First-principles data

At the PBE level, Sc3InO6 [Cm] shows a CBM effective mass of 0.55 mₑ.
At the LDA level, InTe [P63/mmc] shows a lowest zone-center optical phonon frequency (negative if imaginary) of 19.26 cm-1.
According to MACE-MPA-0 (machine-learned potential), Sn2Ti2CeSb [P4mm] has an average volume per atom of 25.5 Å^3/atom.
According to PBEsol, kappa-AlCo3C [Pm-3m] (sheared by +3% between the [110] and [001] axes) (remark: doubtful) has a density of states within about 0.2 eV of the Fermi energy of 0.496 states/eV per atom.
According to PBEsol, rocksalt TbSe has a lattice constant a of 5.740 Å, a ρ_calc of 8.357 g/cm^3 and a ⟨dNN⟩ of 2.870 Å. When it is measured, a = 5.741 Å (NaCl type).
According to GFN1-xTB (tight binding), Sn [P63/mmc] has an average volume per atom of 34.5 Å^3/atom. Experimentally, Sn (I41/amd) has a volume of 27.05 Å³/atom (diffraction).
According to PBEsol, HfCdO3 [C2/m] has a ρ_calc of 8.083 g/cm^3, a ⟨dNN⟩ of 2.051 Å, a lattice constant a of 14.10 Å, a unit-cell edge length b of 3.263 Å, a c lattice constant of 6.310 Å and a conventional unit-cell parameter β of 106.4 deg.
At the PBE+D3(BJ) level, TaNbS4 [P-3m1] shows an E_form of -1.15 eV/atom.
At the LDA (VWN) level, CdI2-type HfS2 shows a directional harmonic mean hole mass ⟨1/mh*⟩⁻¹ of 0.615 mₑ.
According to PBEsol, Zn2MgTe3 [Imm2] (+1% biaxial strain parallel to (001)) (remark: without LO-TO splitting) has a highest-frequency Γ mode without LO–TO splitting of 255 cm-1.
At the SevenNet-l3i5 (machine-learned potential) level, ZrSiC2 [P4/mmm] (remark: doubtful: it relaxed to a cell whose proportions differ from the given one's by over 8%) shows an average volume per atom of 11.6 Å^3/atom.
At the PBEsol level, MoSeO4 [P2/m] shows a theoretical band gap Eg of 0.00 eV.